DFT results

compound	space group	system	method	computed widest DOS gap near the Fermi level E_F [eV]	computed E_LUMO − E_HOMO [eV]	observed
C2Na2Pd	P-3m1	-	DFT (PBE)	0.830	0.830	smallest direct gap = 2.09 eV (powder, diffuse reflectance)
KAlF4 (potassium tetrafluoroaluminate)	I-4m2	Sr replacing K, 1 in 8	PBE+D3(BJ)	6.284	0.000	-